Calculated properties

1. TiBiFe2O6 (space group R3), -0.8% uniaxial strain along [0001]: MACE-MPA-0 (machine-learned potential) cell volume per atom 12.2 Å³ per atom
2. GaSbTe3 (space group R3m): PBE+D3(BJ) average DOS within approximately ±0.2 eV of the Fermi level 0.328 states/eV per atom, ħω_p (directional average) 3.346 eV, bare c-axis plasma frequency ωp,c 3.463 eV, ρ × λ (directional average) 29.60 10⁻¹⁶ Ω m², resistivity–mean free path product in the basal plane 29.86 10⁻¹⁶ Ω m², ρλ along the c-axis 29.09 10⁻¹⁶ Ω m²
3. AuCu5Cl6 (space group R3): PET-OMat-S (machine-learned potential) lowest zone-center optical phonon frequency (negative if imaginary) -42.79 1/cm
4. PtCuAlAs (space group Pmn2_1): PBEsol average DOS within approximately ±0.2 eV of the Fermi level 0.330 states/eV per atom
5. TiCu (space group P-6m2): PBE cell volume per atom 14.4 Å³ per atom; vs expt.: TiCu (P4/mmm): volume = 14.08 Å³/atom (diffraction)
6. In3Ga2AlAsN5 (space group P3m1), at 8 GPa: PBEsol a-axis length 3.379 Å, lattice parameter c 34.38 Å, density ρ 6.409 g/cc, mean nearest-neighbour (NN) spacing 2.016 Å, minimum distance from Al to its nearest neighbors 1.815 Å, maximum first-shell bond length around aluminum 2.010 Å
7. Eu2CrMnBi4 (space group Imm2): PBE formation enthalpy -0.32 eV atom⁻¹
8. TaSi5C3Ge3 (space group Pm): PBEsol cell volume per atom 14.5 Å³ per atom